aluminium orthophosphate (space group Imma, no. 74) | r2SCAN | electronic permittivity by r2SCAN 2.98; vs measured: AlPO4 (P3221): electronic permittivity = 2.32 (in the basal plane, optical value quoted from Weber's handbook)